First-principles data

iron diantimonide (Pnnm) was studied in PBE, where its average volume per atom equals 20.7 Å³ per atom. Experiment gives it a volume of 20.32 Å³/atom (diffraction).
Ga$_{2}$PAs (110) (Pmc2$_{1}$) (film thickness 3.4 Å) was studied in RPBE (remark: doubtful: it includes the strain energy of another functional's geometry), where its surface energy σ equals 0.37 J m-2.
A neutral Hf interstitial in CaHfO2F2 (R3m) (24-atom cell) was studied in PBEsol, where its maximum atomic displacement in the host lattice equals 0.171 Å.
Within rVV10, WMoS4 (Pmma) is found to have a calculated lowest direct bandgap of 1.416 eV. Measurements on WMoS4 (alloy, P63/mmc) find a smallest direct gap of 1.85 eV (photoluminescence).
In$_{3}$P$_{2}$As (Pmm2) was studied in PBEsol, where its calculated occupied-unoccupied gap equals 0.197 eV and its calculated widest band gap in the vicinity of the Fermi level equals 0.230 eV.
InGa2Al2Sb5 (R3m) was studied in PBEsol (remark: without LO-TO splitting), where its top zone-centre optical mode equals 319 cm⁻¹.
A C-for-O substitution ($\mathrm{C_{O}}$) in eta-Zr$_{4}$Pd$_{2}$O (1/4 substitution) was studied in PBE (remark: doubtful: it includes the strain energy of another functional's geometry), where its substitution energy E$_{sub}$ equals 3.00 eV.
The (11-20) surface of ScInAlN3 (P3m1) (7.9 Å film) was studied in PBE, where its average distance from each atom to its closest neighbor equals 2.072 Å, its distance between the top and bottom atomic planes of the slab equals 6.645 Å and its shortest interatomic distance d$_{min}$ equals 1.902 Å.
Within revTPSS, a sheet of ZrSn3Se8 (P-3m1) (1 layer) is found to have an electron effective mass m* of 0.33 mₑ.
Within PBEsol+D3(BJ), In$_{4}$PAs$_{2}$Sb (Pmm2) is found to have an average volume per atom of 27.9 Å³ per atom.
Within PBE+D3(BJ), Sn substituting for Al in In2GaAlAs4 (I-4) (1 in 4) (remark: doubtful: the cell isn't fully relaxed) is found to have a substitution energy E$_{sub}$ of 1.38 eV.
MoSTe (P63mc) was studied in r²SCAN+D3(BJ), where its calculated bandgap energy equals 0.59 eV.